First-principles data

Q: What does GGA-PBEsol give for ReO2 (#136)?
A: The V/N is 10.8 Å³ per atom.
When ReO2 (Pbcn) is measured, the volume is 10.41 Å³/atom (diffraction).

Q: What does MACE-MPA-0 (machine-learned potential) give for Hf4Zr2C3N3 (#8) ((010) plane strained biaxially by +1.2%)?
A: The V/N is 12.4 Å³ per atom.

Task: estimate the GGA-PBEsol result for BaFeHfO4 (I4mm).
Answer: V/N 13.1 Å³ per atom

Q: What does GGA-PBE give for Na2TaNbS6 (#83) (under 6 GPa)?
A: The V/N is 19.3 Å³ per atom.

Q: What does GGA-PBEsol give for GeSiCSn (#156)?
A: The V/N is 18.3 Å³ per atom.

Q: What does PET-OMAD-S+D3(BJ) (machine-learned potential) give for WZ InP ((0001) plane strained biaxially by +2%)?
A: The V/N is 25.4 Å³ per atom.
In experiments on unstrained InP (F-43m), the volume is 25.41 Å³/atom (diffraction).

Q: What does GGA-PBEsol give for Fe2Pt3Ni3 (P4mm) (+1.5% biaxial strain in the (001) plane)?
A: The V/N is 12.7 Å³ per atom.

Task: estimate the GGA-PBEsol result for SnGe4Se5 (Cm).
Answer: V/N 22.8 Å³ per atom

Task: estimate the PET-OMat-S (machine-learned potential) result for Sc8InGaAl2N12 (#2) ((001) plane strained biaxially by -3%).
Answer: V/N 10.5 Å³ per atom

Task: estimate the PET-MAD-S 1.6 (machine-learned potential) result for PtNiGeSi (#11) ([010] axis strained uniaxially by +3%).
Answer: V/N 14.4 Å³ per atom

Task: estimate the GGA-PBE result for H2PbCo2As2O10 (C2/m).
Answer: V/N 11.3 Å³ per atom

Q: What does WC give for ordered Ta0.25Nb0.75Bi (#25) (under 1.5 GPa)?
A: The V/N is 22.6 Å³ per atom.

Q: What does PET-OMAD-S (machine-learned potential) give for Al4Ta3C6 (#166)?
A: The V/N is 11.1 Å³ per atom.

Q: What does revPBE give for ordered Ga0.5In0.5N (#156)?
A: The V/N is 14.3 Å³ per atom.

Task: estimate the PET-MAD-S 1.6+D3(BJ) (machine-learned potential) result for NbMo2ReS8 (Imm2).
Answer: V/N 18.1 Å³ per atom

Q: What does GGA-PBEsol give for Pb4SSeTe2 (#160)?
A: The V/N is 32.6 Å³ per atom.

Task: estimate the EAM (force field) result for FeCoPdCu (#47) (remark: doubtful: it relaxed to a cell whose proportions differ from the given one's by over 8%).
Answer: V/N 12.5 Å³ per atom

Task: estimate the PET-MAD-S 1.6 (machine-learned potential) result for ordered Hf0.25Ti0.75O2 (#12) ((100) plane strained biaxially by -2%).
Answer: V/N 10.8 Å³ per atom

Q: What does GGA-PBE give for In2GaAs3 (Imm2)?
A: The V/N is 27.6 Å³ per atom.

Task: estimate the PBE+D3(BJ) result for AuGaS2 (#187).
Answer: V/N 22.5 Å³ per atom

Q: What does r²SCAN give for LaLuTaNbO8 (P2) (+2% biaxial strain in the (010) plane)?
A: The V/N is 13.1 Å³ per atom.

Task: estimate the GGA-PBEsol result for NiCoSi4 (#166) (under 16 GPa).
Answer: V/N 11.8 Å³ per atom

Task: estimate the PET-MAD-S 1.6 (machine-learned potential) result for Mg2SiGeO6 (#8).
Answer: V/N 9.6 Å³ per atom

Q: What does LDA give for Ti2NbVO8 (#12) (under 1.5 GPa)?
A: The V/N is 10.3 Å³ per atom.

Q: What does r²SCAN give for cubic MgPb2TeO6?
A: The V/N is 12.7 Å³ per atom.
When it is measured, the volume is 12.79 Å³/atom (diffraction).

Q: What does GGA-PBEsol give for SnSe (#221)?
A: The V/N is 23.4 Å³ per atom.
In the lab, SnSe (Fm-3m) shows a volume of 27.27 Å³/atom (diffraction).

Task: estimate the GGA-PBE result for SnO2 (#92) (under 6 GPa).
Answer: V/N 12.2 Å³ per atom
When SnO2 (P42/mnm) at ambient pressure is measured, the volume is 11.91 Å³/atom (diffraction).

Task: estimate the revPBE result for trigonal Te (P3121).
Answer: V/N 36.6 Å³ per atom
Experiment gives it a volume of 33.94 Å³/atom (diffraction).

Task: estimate the GGA-PBEsol result for PdAuIn4Sb4 (#21).
Answer: V/N 24.3 Å³ per atom

Q: What does r2SCAN+D3(BJ) give for ordered MoS0.5Se1.5 (#164)?
A: The V/N is 19.8 Å³ per atom.

Task: estimate the PET-OMAD-S (machine-learned potential) result for R8 Sn (#148).
Answer: V/N 30.5 Å³ per atom
In experiments on Sn (I41/amd), the volume is 27.06 Å³/atom (298 K, diffraction).

Q: What does PET-OMat-S (machine-learned potential) give for FeAlF5 (Immm) (+2.25% uniaxial strain along [010])?
A: The V/N is 12.5 Å³ per atom.
In the lab, unstrained FeAlF5 (Immm) shows a volume of 11.71 Å³/atom (diffraction).